DFT results

1. HfZrCN (P4/mmm, tetragonal): r2SCAN (remark: without LO-TO splitting) top zone-centre optical mode 542 1/cm
2. Cu$_{2}$InGaO$_{4}$ (C2/m, monoclinic), at p = 2.5 GPa: MACE-MPA-0 (machine-learned potential) (remark: without LO-TO splitting) top zone-centre optical mode 627 1/cm
3. ordered Ge$_{0.75}$Si$_{0.25}$ (P$\bar{6}$m2, hexagonal): Tersoff (force field) (remark: without LO-TO splitting) top zone-centre optical mode 429 1/cm
4. Li$_{3}$PS$_{4}$ (I$\bar{4}$2m, tetragonal): PBE (remark: without LO-TO splitting) top zone-centre optical mode 518 1/cm
5. PbSb$_{2}$S$_{2}$Te$_{2}$ (R$\bar{3}$m, rhombohedral): rVV10 (remark: without LO-TO splitting) top zone-centre optical mode 225 1/cm
6. Be (P6$_{3}$/mmc, hexagonal), biaxial ε$_{∥}$ = +1.6%, (0001) plane: PBEsol (remark: without LO-TO splitting) top zone-centre optical mode 688 1/cm
7. PtZnGe2 (P-3m1): PBE (remark: without LO-TO splitting) top zone-centre optical mode 226 1/cm
8. LiMgAs (P4/nmm, tetragonal): PBEsol (remark: without LO-TO splitting) top zone-centre optical mode 421 1/cm
9. LiBiSn2O6 (P4/mmm): SevenNet-0+D3(BJ) (machine-learned potential) (remark: without LO-TO splitting) top zone-centre optical mode 812 1/cm
10. Mg4S2SeTe (P3m1): PBE (remark: without LO-TO splitting) top zone-centre optical mode 375 1/cm
11. HgZnSeTe (R3m), +1% uniaxial strain along [11-20]: PBE (remark: without LO-TO splitting) top zone-centre optical mode 193 1/cm
12. ordered Hg$_{0.5}$Zn$_{0.5}$Te (P$\bar{4}$m2, tetragonal), biaxial ε$_{∥}$ = +1.5%, (110) plane: Stillinger-Weber (force field) (remark: without LO-TO splitting) top zone-centre optical mode 258 1/cm
13. RuNbN$_{2}$ (R$\bar{3}$m, rhombohedral): MACE-MPA-0 (machine-learned potential) (remark: without LO-TO splitting) top zone-centre optical mode 371 1/cm
14. Cd$_{4}$Zn$_{2}$S$_{5}$Te (P3m1, trigonal), at p = 1 GPa: PET-OMAD-S (machine-learned potential) (remark: without LO-TO splitting) top zone-centre optical mode 330 1/cm
15. ordered Mg$_{0.25}$Zn$_{0.75}$S (P3m1, trigonal), biaxial ε$_{∥}$ = -1.5%, (0001) plane: PET-OMat-S (machine-learned potential) (remark: without LO-TO splitting) top zone-centre optical mode 390 1/cm
16. CoBrCl, ultrathin sheet, under an in-plane biaxial strain of +1.5%: MACE-MPA-0 (machine-learned potential) (remark: without LO-TO splitting) top zone-centre optical mode 197 1/cm
17. B2 MgPd: PET-MAD-S 1.6 (machine-learned potential) (remark: without LO-TO splitting) top zone-centre optical mode 240 1/cm
18. HfZrVGeO$_{8}$ (I$\bar{4}$, tetragonal): MACE-MPA-0 (machine-learned potential) (remark: without LO-TO splitting) top zone-centre optical mode 742 1/cm
19. Pb$_{2}$ZrTiO$_{6}$ (Pmm2, orthorhombic): PBE (remark: without LO-TO splitting) top zone-centre optical mode 718 1/cm
20. ordered Ga$_{0.75}$Al$_{0.25}$As (P3m1, trigonal), uniaxially strained by +3.6% along [0001], zero transverse strain: PBEsol (remark: without LO-TO splitting) top zone-centre optical mode 342 1/cm
21. ordered Ge$_{0.5}$Sn$_{0.5}$O$_{2}$ (Cmmm, orthorhombic): SevenNet-l3i5 (machine-learned potential) (remark: without LO-TO splitting) top zone-centre optical mode 751 1/cm
22. Te-I, biaxial ε$_{∥}$ = +0.75%, (10$\bar{1}$0) plane: PET-OMAD-S (machine-learned potential) (remark: without LO-TO splitting) top zone-centre optical mode 126 1/cm [measured: unstrained Te (P3121): highest zone-centre phonon = 141.2 cm⁻¹ (powder, Raman)]
23. ZrWO$_{5}$ (I4mm, tetragonal): PBE (remark: without LO-TO splitting) top zone-centre optical mode 991 1/cm
24. TaAg (Cmmm): PBE (remark: without LO-TO splitting) top zone-centre optical mode 157 1/cm